crystal & space group & method & remark & result & experiment \\
\hline
BiCuVO6 & P-1 & r²SCAN+rVV10 & - & density 5.97 g/cm³; energy above competing phases 68 meV/atom; cohesive energy 4.76 eV/atom; states at Fermi level 0.02 per eV per atom & - \\
Mn4Ge(001) surface & C2/m & DFT-r2SCAN & - & surface energy 1.3 J/m² & - \\
Mo2O3 & R-3c & DFT-r2SCAN & - & density 7.62 g/cm³; energy above competing phases 27 meV/atom; cohesive energy 5.83 eV/atom; states at Fermi level 0.12 per eV per atom & - \\
RbCuMnSe2(103) surface & I-4m2 & DFT-r2SCAN & may be polar & surface energy 0.4 J/m² & - \\
MnO & Pbca & r²SCAN+U & - & spin polarisation of a current along its best direction 0.00 %; largest altermagnetic splitting 0.00 eV; mean altermagnetic splitting 0.000 eV; lead of the best altermagnetic order over the best other -3.4 meV per magnetic atom & - \\
BaMo2O7 & P4/mmm & DFT-r2SCAN & - & volume 14 Å³ per atom & - \\
BCT-ZnO & - & r²SCAN+rVV10 & - & volume 12 Å³ per atom & ZnO (P63mc): volume = 11.90 Å³/atom (298 K, diffraction) \\
NiTeO3 & Pnma & r²SCAN+U & - & shear modulus 66 GPa; Young's modulus 166 GPa & - \\
Tm2GeTe4 & P2/c & r²SCAN+rVV10 & - & density 6.99 g/cm³; energy above competing phases 22 meV/atom & - \\
Zn2VO(AsO4)2 & Cc & r²SCAN+U+rVV10 & - & net magnetic moment 0.0 μB per atom & - \\
CoBTe3 & P-3 & r²SCAN+rVV10 & the magnetic order is undecided & largest atomic moment 2.22 μB; magnetisation 0.10 T; size of the spin polarisation at Fermi level 73 %; lead of parallel spins over the best other order -3 meV per magnetic atom & - \\
TlCuO2 & R-3m & DFT-r2SCAN & - & density 8.15 g/cm³; energy above competing phases 106 meV/atom; cohesive energy 3.57 eV/atom; states at Fermi level 0.26 per eV per atom & - \\
Th2PaGa2P2 & R-3m & DFT-r2SCAN & - & density 9.21 g/cm³; energy above competing phases 46 meV/atom; cohesive energy 5.57 eV/atom; states at Fermi level 0.80 per eV per atom & - \\
NbWS5 & Pm & r²SCAN+rVV10 & - & density 5.40 g/cm³; energy above competing phases 36 meV/atom; cohesive energy 5.28 eV/atom; states at Fermi level 0.09 per eV per atom & - \\
MnGa3As4 & I-42m & DFT-r2SCAN & - & shear modulus 22 GPa; Young's modulus 58 GPa & - \\
Y3O3TeCl & R3m & diffusion Monte Carlo on cohesion (with LDA's fixed nodes) & - & cohesive energy by diffusion Monte Carlo 6.48 eV per atom & - \\